compound  space group  lab value  method  ΔEf [eV atom⁻¹]
LuCuZnS3  R3m  -  r²SCAN  -1.33
TlAgTe  F-43m  TlAgTe (Pnma): formation enthalpy -63.59 kJ/mol (298 K, EMF)  r²SCAN  -0.18
ZrPdIn  P-62m  -  r2SCAN+rVV10  -0.69
Pd3InH  Pm-3m  -  r²SCAN  -0.47
Cs2AgAlF6  R-3m  -  r2SCAN+rVV10  -3.10
SrPtSn  Pnma  -  r2SCAN+rVV10  -0.94
Na4B2O5  C2/c  -  r²SCAN  -2.26
Pd5Tl3Se2  I4/mmm  -  r2SCAN+rVV10  -0.35
CuPS  Pnma  -  r²SCAN  -0.30
Mg6SbPN2  P4/mmm  -  HSE  -0.74
Pd2OBr2  I41/amd  -  HSE06+D3  -0.40
Zn3Se2Br2  Pmc2_1  -  HSE06+D3  -0.89